We ran DFT-PBEsol on SnSi3C (Imm2) and found that its volume is 18 Å³/atom.
We ran DFT-PBEsol on ordered Hf<sub>0.5</sub>Ti<sub>0.5</sub>Ni (P2<sub>1</sub>/m) and found that its volume is 15 Å³/atom.
We ran DFT (r2SCAN) on Sn5SiN8 (Pm) and found that its volume is 15 Å³/atom.
When Al4Si (I4/m) is calculated with DFT (r2SCAN), the volume is 15 Å³/atom.
We ran EAM (force field) on TiMo3 (Fm-3m) and found that its volume is 16 Å³/atom.
When zircon-type ScAsO<sub>4</sub> (I4<sub>1</sub>/amd) is calculated with hybrid DFT (HSE06), the volume is 12 Å³/atom.
When Lu<sub>2</sub>CsBr<sub>7</sub> (Cmmm) is calculated with mBEEF, the volume is 35 Å³/atom.
We ran DFT-PBEsol on AgFeO<sub>4</sub> (I4<sub>1</sub>/a) and found that its volume is 11 Å³/atom.
When W<sub>3</sub>MoBa<sub>6</sub>O<sub>18</sub> (R3) is calculated with hybrid DFT (HSE06), the volume is 15 Å³/atom.
We ran rev-vdW-DF2 on Ti<sub>2</sub>ZrTe<sub>6</sub> (P-31m) and found that its volume is 28 Å³/atom.
When B2 AlPt (Pm-3m) is calculated with rVV10, the volume is 15 Å³/atom.
When SnSc<sub>3</sub> (Pm-3m) is calculated with SCAN, the volume is 23 Å³/atom.
When HoAu2In (Fm-3m) is measured, the volume is 20.27 Å³/atom (diffraction). When HoAu2In (Fm-3m) is calculated with MACE-MPA-0 (machine-learned potential), the volume is 21 Å³/atom.
We ran N12 on BaCd2N2 (P-3m1) and found that its volume is 18 Å³/atom.
As measured, Mg2NF (I41/amd) has a volume of 11.00 Å³/atom (diffraction). When L-Mg<sub>2</sub>NF is calculated with DFT-PBEsol, the volume is 11 Å³/atom.
We ran DFT (LDA) on Au<sub>2</sub>Sr<sub>2</sub>Sb (P4/mbm) and found that its volume is 26 Å³/atom.